DFT results

At the GGA-PBEsol level, ZrSi<sub>2</sub>C<sub>2</sub>Sn (space group Imm2) shows a mass density of 5.202 g/cm3, an avg. NN distance r<sub>NN</sub> of 2.075 Å, an a-axis length of 3.058 Å, a cell parameter along the b axis of 3.137 Å, a lattice parameter c of 19.31 Å and a mean Zr-site bond distance (CN = 2) of 2.824 Å.
According to GGA-PBE, Lu<sub>2</sub>Ni<sub>12</sub>P<sub>7</sub> (lutetium nickel phosphide) (space group P-6) has an atomic volume of 12.2 Å^3/atom.
At the GGA-PBEsol level, Ti4AgCu3 (space group Amm2) (+2% biaxial strain in the (001) plane, other dimensions held) shows an avg. NN distance r<sub>NN</sub> of 2.631 Å, a minimum first-shell coordination distance d<sub>min</sub> of Ag of 2.699 Å and a maximum distance from Ag to its first-shell neighbors of 2.748 Å.
According to GGA-PBE, VNb<sub>2</sub>TaO<sub>8</sub> (vanadium niobium tantalum oxide) (space group P2/m) (uniaxial strain ∥ [100]: +2%, transverse dimensions constant) has an avg. NN distance r<sub>NN</sub> of 1.985 Å, a minimum first-shell coordination distance d<sub>min</sub> of V of 2.032 Å and a maximum distance from V to its first-shell neighbors of 2.036 Å.
According to EAM (force field), the Fe-Co-Pt-Pd compound Fe<sub>9</sub>CoPtPd (space group Pm) (uniaxial strain ε = +0.8% along [001]) has an energy difference ΔE with respect to the unstrained lattice of 0.467 meV per atom and a uniaxial stress (+ tensile, − compressive) of 1.593 GPa.
According to RPBE, MgCdSe2 (space group R3m) (+0.5% biaxial strain in the (10-10) plane) has an energy difference ΔE with respect to the unstrained lattice of 0.288 meV per atom and a half-trace of the in-plane stress tensor (compression negative) of 0.322 GPa.
According to GGA-PBEsol, ordered InGa<sub>0.5</sub>Al<sub>0.5</sub>O<sub>3</sub> (space group R3) (under biaxial strain of +3% in the (0001) plane) has an atomic volume of 11.2 Å^3/atom.
At the rigid-ion Morse (force field) level, Ti<sub>3</sub>SnO<sub>8</sub> (titanium tin oxide) (space group C2/m) (under biaxial strain of +1.2% in the (001) plane) shows an energy difference ΔE with respect to the unstrained lattice of 3.670 meV per atom and a half-trace of the in-plane stress tensor (compression negative) of 4.457 GPa.
According to PET-OMat-S (machine-learned potential), Sc2Ni2SnS (space group R3m) (-1% biaxial strain in the (0001) plane) has an atomic volume of 17.3 Å^3/atom.
According to SevenNet-l3i5 (machine-learned potential), HfVN<sub>2</sub> (hafnium vanadium nitride) (space group Ama2) has a formation energy from the elements of -1.30 eV per atom.
At the PW91 level, KAsO2 (space group Pbcm) (+1% biaxial strain in the (100) plane) shows an energy difference ΔE with respect to the unstrained lattice of 0.979 meV per atom and a half-trace of the in-plane stress tensor (compression negative) of 0.766 GPa.
At the PET-MAD-S 1.6 (machine-learned potential) level, ordered NaMg<sub>0.5</sub>Zn<sub>0.5</sub>As (space group P-4m2) (under biaxial strain of -1% in the (001) plane) shows a lowest zone-center optical phonon frequency (negative if imaginary) of 109.5 cm⁻¹.
According to PET-MAD-S 1.6 (machine-learned potential), ordered Sc<sub>0.5</sub>In<sub>0.5</sub>N (space group R-3m) (uniaxial strain ε = +0.8% along [0001]) has an energy difference ΔE with respect to the unstrained lattice of 0.878 meV per atom and a uniaxial stress (+ tensile, − compressive) of 2.826 GPa.
According to PET-MAD-S 1.6 (machine-learned potential), HfTi<sub>4</sub>CN<sub>4</sub> (space group Imm2) has a compression modulus of 246 GPa.
According to PET-OMat-S (machine-learned potential), PtNiGe (platinum nickel germanide) (space group I-4m2) has a compression modulus of 158 GPa.
According to rev-vdW-DF2, CdSnF<sub>4</sub> (cadmium tin fluoride) (space group R-3m) has an atomic volume of 14.9 Å^3/atom.
According to LDA, an atomically thin sheet of ScGeGaTe<sub>4</sub> has a work function φ of 5.32 eV.
At the GGA-PBEsol level, RbBaInP<sub>2</sub> (rubidium barium indium phosphide) (space group P-4m2) shows an a-axis length of 5.024 Å, a lattice parameter c of 7.731 Å, a mass density of 3.400 g/cm3 and an avg. NN distance r<sub>NN</sub> of 3.042 Å.
According to SevenNet-l3i5 (machine-learned potential), BiNO<sub>4</sub> (space group I4<sub>1</sub>/amd) has a formation energy from the elements of -0.32 eV per atom.
At the PBE+D3(BJ) level, TlGaSeTe (space group P-6m2) shows a mass density of 6.612 g/cm3, an avg. NN distance r<sub>NN</sub> of 2.650 Å, an a-axis length of 4.122 Å, a lattice parameter c of 16.41 Å and a mean Tl-site bond distance (CN = 4) of 2.760 Å.
At the PET-MAD-S 1.6 (machine-learned potential) level, TaGe (space group P63/mmc) shows an atomic volume of 21.6 Å^3/atom.
At the GGA-PBEsol level, SrZrZn<sub>4</sub>Sb<sub>4</sub> (strontium zirconium zinc antimonide) (space group P2/m) shows an a-axis length of 6.959 Å, a cell parameter along the b axis of 4.488 Å, a mass density of 6.370 g/cm3, an avg. NN distance r<sub>NN</sub> of 2.736 Å, an angle β between the conventional lattice vectors a and c of 90.86 degrees and a minimum first-shell coordination distance d<sub>min</sub> of Sb of 2.622 Å.
According to GGA-PBEsol, FePt (space group Pm-3m) (remark: not the ground state) has a mean density of states in a window of roughly ±0.2 eV centred on E<sub>F</sub> of 1.386 states/eV per atom, an average v<sub>F</sub> of 3.138 10⁵ m/s, a spin polarization P close to the Fermi level of -81.48 % and a largest single-site spin moment (m<sub>max</sub>) of 2.968 Bohr magnetons. In experiments on FePt (chemically ordered), the ordered moment is 2.8 μB (for Fe, neutron diffraction).
According to GGA-PBEsol, MgCdSn2O6 (space group R3) (at 10 GPa) has a theoretical band gap E<sub>g</sub> of 1.97 eV.
At the LDA (VWN) level, ordered NiGe<sub>0.25</sub>Si<sub>0.75</sub> (space group R3) shows a mean density of states in a window of roughly ±0.2 eV centred on E<sub>F</sub> of 0.337 states/eV per atom.
At the RPBE level, Li<sub>2</sub>PbNP (space group P4/mmm) (cell parameters taken from Li<sub>2</sub>PbNAs) shows a theoretical band gap E<sub>g</sub> of 0.00 eV.
According to vdW-DF-cx, hexagonal zinc monoselenide (under biaxial strain of +1% in the (0001) plane) has an atomic volume of 23.6 Å^3/atom. In experiments on unstrained ZnSe (P63mc), the volume is 22.39 Å³/atom (diffraction).
At the vdW-DF-cx level, Al<sub>3</sub>N<sub>2</sub>P (space group P3m1) shows a mean density of states in a window of roughly ±0.2 eV centred on E<sub>F</sub> of 0.122 states/eV per atom.
According to r²SCAN, an atomically thin sheet of cadmium diiodide (-2% in-plane biaxial strain) has an EA of 3.70 eV.
At the PBE+D3(BJ) level, Ga5P3As2 (space group Cm) (remark: doubtful: it includes the strain energy of another functional's geometry) shows a formation energy from the elements of -0.35 eV per atom.
According to r²SCAN, Ca3TiCAs2 (space group P-6m2) (at 4 GPa) (remark: not the ground state) has a mean density of states in a window of roughly ±0.2 eV centred on E<sub>F</sub> of 0.490 states/eV per atom, a spin polarization P close to the Fermi level of 7.96 % and a largest single-site spin moment (m<sub>max</sub>) of 0.583 Bohr magnetons.
At the GGA-PBE level, Mo<sub>3</sub>CrB<sub>3</sub> (molybdenum chromium boride) (space group Cmcm) shows an atomic volume of 10.6 Å^3/atom.